{"compound": "1T-platinum disulphide", "system": "vanadium incorporated on the Pt sublattice, x_V = 11.1%", "method": "GAM", "largest local magnetic moment (spin contribution) [μB]": 1.631}
{"compound": "CaP", "space_group": "P-62m", "system": "Sn substituting for P (site 1 of 2), 1 in 18", "method": "M08-HX", "largest local magnetic moment (spin contribution) [μB]": 0.325}
{"compound": "calcite-type FeBO3", "space_group": "R-3c", "method": "r2SCAN meta-GGA", "largest local magnetic moment (spin contribution) [μB]": 4.108, "lab value": "ordered moment = 4.7 μB (for Fe, 77 K)"}
{"compound": "ScVP2O8", "space_group": "#12", "method": "r2SCAN meta-GGA", "largest local magnetic moment (spin contribution) [μB]": 1.627}
{"compound": "ferric orthophosphate", "space_group": "#20", "method": "vdW-DF2", "remark": "not the ground state", "largest local magnetic moment (spin contribution) [μB]": 3.940, "lab value": "FePO4 (Pnma): ordered moment = 4.15 μB (for Fe, at 2 K, by neutron diffraction, on a powder)"}
{"compound": "Ga3AlPAs3", "space_group": "P3m1", "system": "neutral Ga vacancy (next to 3 As and 1 P), 32-atom cell", "method": "SCAN", "largest local magnetic moment (spin contribution) [μB]": 0.226}
{"compound": "strontium vanadium oxide (SrVO3)", "space_group": "#11", "system": "(010) facet, 4.0 Å thick layer", "method": "r2SCAN+D3(BJ)-ATM", "largest local magnetic moment (spin contribution) [μB]": 0.766}
{"compound": "lead manganese chloride (PbMn2Cl6)", "space_group": "#162", "system": "(10-11) facet, 12.4 Å thick layer", "method": "HSE06 hybrid DFT", "largest local magnetic moment (spin contribution) [μB]": 4.602}